First-principles data

O3-LiCoO2, at 15 gigapascals; DFT (PBEsol); C44: 103.7 GPa; ν (Hill average): 0.275; longitudinal wave velocity of the polycrystalline aggregate: 8.298 km s⁻¹; S-wave velocity of the polycrystalline material: 4.621 km s⁻¹; θD^el: 790.5 K [observed: LiCoO2 (R-3m): transverse speed of sound 4.09 km/s (roughly, at 95% of full density, by pulse-echo ultrasound, on a textured polycrystal); LiCoO2 (R-3m) at ambient pressure: Poisson's ratio 0.24 (pulse-echo ultrasound), longitudinal speed of sound 6.961 km/s (polycrystal, 95% dense, ultrasonic pulse-echo)]
TaGeSi in P4/nmm; WC; density of states within about 0.2 eV of the Fermi energy: 0.272 states/eV per atom